Simulation summary

At the DFT (PBE) level, MgZn3Se4 [P-43m] shows a volume of 24 Å³ per atom. At the HSE06@PBE level, SrF2 [Pnma] shows a calculated smallest direct gap of 9.496 eV. At the PET-OMat-S (machine-learned potential) level, MnSiSb2 [P3m1] shows a volume of 29 Å³ per atom. At the PBE+D4 level, ordered CdSe0.25S0.75 [No. 215] shows a volume of 26 Å³ per atom. At the DFT (PBEsol) level, lithium incorporated on the zinc sublattice (Li_Zn) in ordered MgZnSi0.5Ge0.5S4 [No. 12] (1/4 substitution) shows a calculated gap between filled and empty levels of 0.000 eV. At the DFT (PBEsol) level, Se substituting for As (site 3 of 5) in Ga3Al3As5Sb [P3m1] (1 in 15) (remark: doubtful) shows a net spin moment of the cell of 0.000 μB and a largest spin moment on one atom of 0.000 μB. At the DFT (PBEsol) level, a (11-20) slab of ZnTlGaO4 [No. 160] (6.8 Å slab) shows an electron affinity of 5.4 eV. At the DFT (PBEsol) level, a thin (001)-oriented layer of NiFe (approximately 9 Å in thickness, {10-10}-oriented with respect to the parent hexagonal axes) shows a lattice constant a of 2.477 Å, a lattice constant b of 4.068 Å, a mean distance to the nearest neighbour of 2.427 Å and a height between the outermost atoms of 6.898 Å. According to PW91+SOC, a (001) slab of W2Mo [No. 69] (6.7 Å slab) has a calculated band gap of 0.0 eV. According to DFT (PBE), Te substituting for Bi in Li6SbBi [R-3m] (under -0.5% of biaxial strain in the (0001) plane ({111} on the underlying cubic axes), 1 in 4) (remark: doubtful: the moment doesn't fit the electron count, so bands are partly filled on this k-mesh) has a net spin moment of the cell of 0.775 μB and a largest spin moment on one atom of 0.020 μB. At the DFT (PBEsol) level, a nanosheet of ZnTiO2Cl2 (remark: doubtful) shows an ionization energy of 7.5 eV. At the HSE06@PBE level, a (11-20) slab of ordered Ga0.5Al0.5N [No. 156] (6.3 Å slab) shows an ionization energy of 6.7 eV. At the DFT (PBE) level, a neutral Cd vacancy in MgCdZnO3 [P3m1] (24-atom cell, from the pure elements) shows a formation energy of 3.4 eV. According to WC, a (0001) slab of Ge (germanium) [No. 194] (5.0 Å slab) (remark: doubtful: it includes the strain energy of another functional's geometry) has a surface energy of 0.3 J/m². In experiments on Ge (Fd-3m), the surface energy is 1.06 J/m² ({111} implied). At the r2SCAN+D3(BJ) level, a nanosheet of ordered PtS0.5Se1.5 [No. 8] (1 ML) shows a mean distance to the nearest neighbour of 2.451 Å, a height between the outermost atoms of 2.723 Å, a lattice constant a of 3.645 Å and a lattice constant b of 6.313 Å. At the PBE0@PBE level, a sheet of BN [P-6m2] (1 layer) shows a calculated smallest direct gap of 6.842 eV. Experiment gives BN (hexagonal (layered), P63/mmc) a smallest direct gap of 6.42 eV (film, 300 K, photocurrent excitation spectroscopy).